When rhombohedral RbBO2 (rubidium metaborate) (space group R-3c, no. 167) is calculated with GGA-PBE, the volume per atom is 17.1 Å^3/atom. When RbBO2 (R-3c) is measured, the volume is 16.12 Å³/atom (293 K, diffraction).

We ran MACE-MPA-0 (a learned potential that was trained on PBE), at its own relaxed structure and not DFT's on B1 calcium sulfide and found that its enthalpy of formation is -2.15 eV atom⁻¹. Experimentally, it has a formation enthalpy of -474.9 kJ/mol, or -2.461 eV/atom (oldhamite, 298 K).

When hexagonal Ni2Mo3O8 (space group P63mc, no. 186) is calculated with GGA-PBE, the unit cell dimension a is 5.777 Å and the unit-cell edge length c is 9.954 Å. In experiments on Ni2Mo3O8 (P63mc), a = 5.747, c = 9.863 Å (15 K, neutron powder diffraction).

When cotunnite-type thorium disulfide is calculated with PBE0, the unit cell dimension a is 7.254 Å, the b-axis length is 4.288 Å and the unit-cell edge length c is 8.612 Å. When it is measured, a = 7.263, b = 4.267, c = 8.617 Å (diffraction, on the paper's own axes).